Y2Si [Pnma] by r²SCAN -> N_4d(EF) of Y in states/(eV·Y atom) 0.46, N_3p(EF) of Si in states/(eV·Si atom) 0.089
Au2Zn2In [I4/mmm] by r²SCAN -> R(450 nm) 76 %, R(550 nm) 78 %, R(633 nm) 76 %, R(650 nm) 75 %
Ga3Al2 [P-1] by r²SCAN -> plasma frequency 9.92 eV, RMS Fermi velocity 13.3 ×10⁵ m/s, bulk resistivity × electron mean free path 6.97 ×10⁻¹⁶ Ω m², minimum unscreened plasma frequency 9.08 eV, maximum plasma frequency 10.69 eV, ρ × λ (best axis) 6.20 ×10⁻¹⁶ Ω m²
MoMnAlC [P-3m1] by r²SCAN -> B0 170 GPa
AgCuRuO4 [Imma] by r²SCAN+U -> silver site moment 0.09 Bohr magnetons, copper site moment -0.57 Bohr magnetons, ruthenium site moment 1.48 Bohr magnetons
BaAgScS3 [Cmcm] by r²SCAN -> minimum silver–sulfur bond distance d_min 2.45 angstrom, minimum scandium–sulfur bond distance d_min 2.69 angstrom, minimum barium–sulfur bond distance d_min 3.10 angstrom
Eu2Sc2Sn2O [I4/mmm] by r²SCAN -> D(EF) 0.16 per eV per atom
Y5TeSe4 [C2/m] by r²SCAN+rVV10 -> B0 82 GPa
VOF2 [P2] by r²SCAN+U shifted to the HSE06 gap -> refractive index extrapolated to infinite wavelength 1.78, electronic dielectric constant 3.17, real refractive index (589 nm) 1.82, optical anisotropy Δn in the long-wavelength limit 0.239, Δn at 589 nm 0.254, Abbe coefficient 29
BaBiBS4 [P21/m] by r²SCAN -> Bi quadrupolar coupling constant CQ (absolute value) 257 MHz, Bi NQR frequency ν_NQR (highest line) 42.5 MHz, EFG Vzz (B) 0.29 ×10²¹ V/m², EFG asymmetry (B) 0.82, B quadrupolar coupling constant CQ (absolute value) 0.280 MHz, B NQR frequency ν_NQR (highest line) 0.155 MHz
LiMg(SO4)F [P-1] by r²SCAN -> B/G 1.90, longitudinal elastic wave velocity (vl) 6.27 km s⁻¹, speed of sound (transverse waves) 3.49 km s⁻¹, average acoustic velocity 3.88 km s⁻¹, T_Debye 521 K, lower limit of lattice thermal conductivity 1.5 W m⁻¹ K⁻¹
δ-TiH2 [Fm-3m] by r²SCAN -> cell volume per atom 7.1 A^3/atom; vs experiment: volume = 7.25 Å³/atom (diffraction)
Ruddlesden-Popper Ca2LaMn2O7 [I4/mmm] by HSE06 -> largest magnitude of the magnetisation integrated over one Mn-centred atomic sphere 3.00 Bohr magnetons
V2WRu3 [P4/mmm], 99Ru Mössbauer spectrum by r²SCAN -> mean isomer shift δ with respect to metallic ruthenium 0.07 mm/s
MoCoB3 [Cmcm] by r²SCAN -> stiffness coefficient c11 527 GPa, stiffness coefficient c12 204 GPa, stiffness coefficient c13 192 GPa, stiffness coefficient c22 619 GPa, stiffness coefficient c23 181 GPa, stiffness coefficient c33 592 GPa
Cs3Pa2UAs6 [C2/m] by r²SCAN+rVV10 -> minimum uranium–arsenic bond distance d_min 2.84 angstrom, minimum protactinium–arsenic bond distance d_min 2.85 angstrom, minimum cesium–arsenic bond distance d_min 3.67 angstrom
Y3ThP4 [Cmmm] by r²SCAN -> D(EF) 0.21 per eV per atom
SrEuBr2F2 [P4mm] by r²SCAN+rVV10 shifted to the HSE06 gap -> real part of the refractive index at 589 nm with the electric field perpendicular to c 1.82, refractive index n in the crystallographic c direction at λ = 589 nm 1.78
TiTe [P4/nmm] by r²SCAN+rVV10 -> DOS at EF with SOC 0.46 per eV per atom
Sc2NpPuO8 [Cmmm] by r²SCAN -> minimum neptunium–oxygen bond distance d_min 2.03 angstrom, minimum scandium–oxygen bond distance d_min 2.10 angstrom, minimum plutonium–oxygen bond distance d_min 2.13 angstrom
Mg2Pt9Sn [P4/mmm] by r²SCAN -> Pt 5d electron count per atom (filled states) 9.0, EF-referenced center of mass of the occupied Pt 5d partial DOS -3.30 eV, Sn 5s electron count per atom (filled states) 1.5, EF-referenced center of mass of the occupied Sn 5s partial DOS -7.75 eV, Sn 5p electron count per atom (filled states) 2.5, EF-referenced center of mass of the occupied Sn 5p partial DOS -5.19 eV
NbVW2 [F-43m] by r²SCAN -> bare Drude plasma energy 7.45 eV, lowest plasmon energy 15.40 eV, αs (opaque sample) 35 %, VLT (10 nm film) 18 %, mean imaginary part of the interband dielectric function from 800 to 2500 nm 28
Ba5Ge2Sb [I4/mcm], Sb-121 Mossbauer data by r²SCAN -> Sb IS vs. InSb 1.17 mm/s, quadrupolar coupling constant at the Sb nucleus -2.94 mm/s, EFG Vzz (Sb) 6.71 ×10²¹ V/m², EFG asymmetry (Sb) 0.00
BaMg2P2 [Fddd] by r²SCAN+rVV10 -> mean atoms-in-molecules (AIM) basin volume for Ba 29.3 Å3, mean atoms-in-molecules (AIM) basin volume for Mg 6.5 Å3, mean atoms-in-molecules (AIM) basin volume for P 41.8 Å3